First-principles data

When monoclinic Cd₃HgZn₂Te₃Se₃ [Cm] is calculated with HSEsol, the volume is 28.9 Å³ per atom.

We ran r2SCAN meta-GGA on LaPdNiZn [R3m] and found that its density is 7.953 g/cm³, its mean distance to the nearest neighbour is 2.622 Å, its lattice constant a is 4.285 Å, its lattice constant c is 14.55 Å and its mean distance from the Ni site to its 10 nearest neighbours is 2.789 Å.

When rhombohedral LuNiCuZn [R3m] is calculated with r2SCAN meta-GGA, the resistivity times mean free path, ρλ (in the basal plane) is 7.929 10⁻¹⁶ Ω m² and the resistivity times mean free path, ρλ (along c) is 16.33 10⁻¹⁶ Ω m².

When MgCd3Te4 [P3m1] (on the lattice of MgZn3Te4) is calculated with HSE06 hybrid DFT, the calculated smallest direct gap is 2.333 eV.

We ran DFT-LDA on trigonal Zn₆S₃Se₂Te [P3m1] (remark: doubtful: the gap is so narrow that the bands may be crossed or inverted) and found that its calculated smallest direct gap is 0.116 eV.

When cubic Li₃SbSe₄ [P-43m] is calculated with DFT-LDA, the volume is 29.1 Å³ per atom.

We ran r2SCAN+SOC on rhombohedral Zr₄N₃ [R-3m] (fixed Ti₄N₃ cell) and found that its density of states within about 0.2 eV of the Fermi level is 0.449 states/eV per atom.

We ran HSE06 hybrid DFT on tetragonal InAlB₂N₄ [I-42m] and found that its calculated band gap is 4.14 eV.

When tetragonal YFe₂Ga₂C [P4/mmm] is calculated with HSE06 hybrid DFT, the density of states within about 0.2 eV of the Fermi level is 0.267 states/eV per atom.

We ran HSE06 hybrid DFT on cubic AgBaF₃ [Pm-3m] and found that its calculated smallest direct gap is 3.653 eV.

When CdHgSeTe [R3m] is calculated with PET-OMAD-S (machine-learned potential), the shear modulus (Hill average) is 12.03 GPa, the Young's modulus (Hill average) is 33.14 GPa, the elastic constant C11 is 68.02 GPa, the elastic constant C12 is 37.51 GPa, the elastic constant C13 is 31.10 GPa and the elastic constant C33 is 69.74 GPa.

When tetragonal SrCd₂Ge₂ [I4/mmm] is calculated with DFT (PBEsol) (remark: doubtful), the resistivity from phonons at 300 K (in the basal plane) is 55.51 μΩ cm, the resistivity from phonons at 300 K (along c) is 35.24 μΩ cm, the electron-phonon coupling constant λ is 0.974 and the electrons' mean free path at 300 K is 4.625 nm.

When hexagonal Sr₂Si₃Al [P-6m2] is calculated with r2SCAN meta-GGA (remark: doubtful), the density of states within about 0.2 eV of the Fermi level is 0.422 states/eV per atom.

When tetragonal LaNi₂Ge₂ [I4/mmm] is calculated with PET-OMAD-S (machine-learned potential) (remark: without LO-TO splitting), the highest zone-center phonon is 236 cm⁻¹.

We ran r2SCAN-L on orthorhombic TaMoAu₂ [Cmmm] (fixed TaMoIr₂ cell) and found that its density of states within about 0.2 eV of the Fermi level is 0.899 states/eV per atom and its mean Fermi velocity is 3.648 10⁵ m/s.

We ran DFT (PBEsol) on tetragonal CaCuO₂ [P4/mmm] ([110] axis strained uniaxially by -0.75%) (remark: without LO-TO splitting) and found that its highest zone-center phonon is 612 cm⁻¹. When CaCuO2 (infinite-layer, P4/mmm) is measured, the highest zone-centre phonon is 573 cm⁻¹ (film, 300 K, infrared reflectivity).

When Li2O [P42/mnm] (-1.2% biaxial strain in the (110) plane) is calculated with DFT (PBEsol), the volume is 9.2 Å³ per atom. Experiment gives unstrained Li2O (Fm-3m) a volume of 8.19 Å³/atom (diffraction).

We ran MACE-MPA-0 (machine-learned potential) on monoclinic Sr₂ScNbO₆ [C2/m] and found that its lowest optical phonon at the zone centre (negative if imaginary) is 62.95 cm⁻¹.

We ran DFT (PBEsol) on W3MoRu2 [P4/mmm] and found that its density of states within about 0.2 eV of the Fermi level is 1.131 states/eV per atom, its Drude plasma energy (mean over directions) is 5.480 eV, its Drude plasma energy (in the basal plane) is 5.345 eV, its Drude plasma energy (along c) is 5.741 eV, its resistivity times mean free path, ρλ (mean over directions) is 7.245 10⁻¹⁶ Ω m² and its resistivity times mean free path, ρλ (in the basal plane) is 7.061 10⁻¹⁶ Ω m².

We ran DFT (PBEsol) on rhombohedral Mg₅ZnS₃Se₃ [R3] and found that its volume is 23.7 Å³ per atom.

We ran HSE06 hybrid DFT on Mo2WRu3Ni6 [C2/m] (-3.6% biaxial strain in the (001) plane, other dimensions held) and found that its calculated band gap is 0.00 eV.

When rhombohedral LiICl₂ [R-3m] is calculated with HSE03, the volume is 38.2 Å³ per atom.

When orthorhombic PdPt₅Ge₃ [Amm2] is calculated with r2SCAN meta-GGA, the formation energy is -0.41 eV per atom.

We ran r2SCAN+rVV10 on Zr4VCr3Ge4 [C2/m] (remark: doubtful: the run may have ended in a false, metastable or unconverged electronic or spin state) and found that its magnetic moment is 0.58 μB per atom.

We ran DFT (PBEsol) on orthorhombic In₂GaAl₃P₆ [C222] and found that its lowest optical phonon at the zone centre (negative if imaginary) is 72.27 cm⁻¹, its mean electronic relative permittivity is 9.543, its mean lattice thermal conductivity at 300 K is 27.44 W/(m K), its mean lattice thermal conductivity at 300 K with a single isotope of each element is 27.60 W/(m K) and its long-wavelength refractive index (mean over directions) is 3.089.

When VGaF6 [R-3] (+1.5% biaxial strain in the (0001) plane) is calculated with HSE12s, the magnetic moment is 0.25 μB per atom.

We ran PET-OMAD-S (machine-learned potential) on tetragonal In₃N₂P [I-4m2] and found that its volume is 18.4 Å³ per atom.

When tetragonal AgCuIn₂Te₄ [I-42m] (ε_biax = +2% in the (001) plane, all other strains zero) is calculated with optB88-vdW, the calculated band gap is 0.00 eV.

We ran MACE-MPA-0 (machine-learned potential) on rhombohedral BeCdZn₂Te₄ [R3m] and found that its formation energy is -0.41 eV per atom.

When monoclinic K₂ZnPbO₄ [P2/m] is calculated with r2SCAN meta-GGA (remark: without LO-TO splitting), the highest zone-center phonon is 514 cm⁻¹.

We ran DFT (PBEsol) on monoclinic Ta₂VCN₂ [Cm] and found that its formation energy is -0.97 eV per atom.

When monoclinic AuAsTe₄ [C2/m] (under 1.5 GPa) is calculated with DFT (PBEsol), the volume is 25.5 Å³ per atom.